DFT results

## Rb2PtTe2 [No. 71], (100) surface plane, 6.0 Å thick
PBEsol results
surface energy γ: 0.7 J/m2

## VPt2Pd [No. 123], v_Pd⁰ center, vs. pure elements, 32 atoms/cell
PBEsol results
energy of formation: 1.8 eV

## SrAg6As2 [P4/mmm]
PBEsol results
density of states within about 0.4 eV of the Fermi energy: 0.321 states/eV per atom

## Co2NiAl [I-4m2], (100) surface, 7.3 Å film
HSE06 results
remark: doubtful: it includes the strain energy of another functional's geometry
surface energy γ: 1.7 J/m2

## Mo3Se4Te2 [No. 8]
r2SCAN+rVV10 results
ΔE_f: -0.6 eV/atom

## bismuth niobate (BiNbO4) [No. 2], H_O center (site 8 of 8), with 3.12% hydrogen
r2SCAN results
unit-cell edge length a: 5.573 Å
cell parameter along the b axis: 7.716 Å
unit-cell edge length c: 7.819 Å
average bond length at the dopant site (3 nearest neighbors): 2.294 Å
change in average atomic volume: -0.701 %

## NaGeSbTe3 [No. 8]
PET-MAD-S 1.6 (machine-learned potential) results
cell volume per atom: 30 Å³/atom

## copper metasilicate (CuSiO3) [No. 51], P_Cu center, on 1 of 6 sublattice sites
r2SCAN+rVV10 results
remark: not the ground state
calculated largest eigenvalue gap in the neighborhood of the Fermi level: 1.879 eV
calculated electronic gap between occupied and empty levels: 0.184 eV
measured: undoped CuSiO3 (dehydrated dioptase, R-3): band gap = 3.52 eV (powder, 300 K, UV-VIS reflectance)

## CoPtNi2 [No. 99], (110) surface plane, 7.4 Å thick
PBEsol results
net magnetic moment μ: 0.9 μB per atom

## ScV2B6 [No. 191], v_V⁰ center, 27-atom host supercell
HSEsol results
density of states within about 0.4 eV of the Fermi energy: 0.174 states/eV per atom

## Ba2Ta5O9 [P4/mmm], neutral O vacancy (site 1 of 4), 32-atom cell, from the pure elements
r2SCAN results
energy of formation: 6.2 eV

## InSnBi [No. 156]
MACE-MPA-0 (machine-learned potential) results
cell volume per atom: 32 Å³/atom

## KRhF6 [No. 148]
r2SCAN results
ΔE_f: -2.1 eV/atom

## Heusler VNi2Al, Zn_Al center, on 1 of 8 sublattice sites
MACE-MPA-0 (machine-learned potential) results
substitution energy E_sub: 0.8 eV

## Ba3InS4Cl [No. 140], V_S⁰ center, 36-atom host supercell
r2SCAN+D3(BJ) results
calculated largest eigenvalue gap in the neighborhood of the Fermi level: 2.468 eV
calculated electronic gap between occupied and empty levels: 2.468 eV

## La4Rh [No. 141], Ca_La center, on 1 of 24 sublattice sites
r2SCAN results
density of states within about 0.4 eV of the Fermi energy: 1.158 states/eV per atom

## AgIn [No. 191], Ag_In⁰ center (site 1 of 2), 36-atom supercell, In-rich conditions
r2SCAN+D3(BJ)-ATM results
energy of formation: 0.4 eV

## MgPbSnSe3 [No. 156], (11-20) surface plane, 4.1 Å thick
mTASK results
calculated minimum vertical band gap: 3.427 eV

## TiZn3 [P63/mmc], (0001) surface, 6.4 Å film
MS0 results
density of states within about 0.2 eV of the Fermi energy: 0.734 states/eV per atom

## beta-calcium tetraborate, Ga_B center (site 2 of 2), on 1 of 16 sublattice sites
HSE06 results
calculated largest eigenvalue gap in the neighborhood of the Fermi level: 8.066 eV
calculated electronic gap between occupied and empty levels: 8.066 eV

## ScHf4N4 [I4/m], neutral Sc vacancy, 36-atom cell
HSE06 results
density of states within about 0.4 eV of the Fermi energy: 0.256 states/eV per atom

## Zr3AlC2 MAX phase [No. 194], Y_Zr center (6-fold site), on 1 of 18 sublattice sites
LDA results
density of states within about 0.4 eV of the Fermi energy: 0.344 states/eV per atom

## CdHg6SeTeS5 [No. 8]
r2SCAN+D3(BJ)-ATM+SOC results
remark: doubtful: it includes the strain energy of another functional's geometry
ΔE_f: -0.3 eV/atom

## TaO2I [Cmcm], sheet, 1 layer
LDA results
calculated minimum vertical band gap: 0.970 eV

## ordered Mg0.5Zn0.5Si0.5Ge0.5O3 [No. 8]
vdW-DF2 results
ΔE_f: -2.1 eV/atom

## Cs3MnO3 [No. 1], Ba_Cs center (5-fold site), on 1 of 12 sublattice sites
GW (G0W0@r2SCAN) results
calculated largest eigenvalue gap in the neighborhood of the Fermi level: 1.097 eV
calculated electronic gap between occupied and empty levels: 1.029 eV

## magnesium orthosilicate (Mg2SiO4) [No. 36], Bi_Mg center (4-fold site), on 1 of 20 sublattice sites
r2SCAN-L results
remark: doubtful: it includes the strain energy of another functional's geometry
substitution energy E_sub: 7.4 eV

## Y3Cu9ZnGa5 [No. 155], middle impurity pair
BEEF-vdW results
density of states within about 0.4 eV of the Fermi energy: 0.493 states/eV per atom

## ordered In0.5Ga0.5Sb [No. 31], (110) surface plane, 8.7 Å thick
LDA results
VBM depth below vacuum: 4.8 eV

## CoAl6Si2 [No. 157], Ni_Si center, on 1 of 12 sublattice sites
rMS-RPBEl results
remark: doubtful: it includes the strain energy of another functional's geometry
substitution energy E_sub: -1.3 eV

## ordered Li2RhAl0.25Ga0.75 [No. 215]
r2SCAN results
ΔE_f: -0.5 eV/atom

## Ag4Cu, (001) film, about 11 Å thick ({103} on the underlying tetragonal axes)
HSE06 results
density of states within about 0.2 eV of the Fermi energy: 0.228 states/eV per atom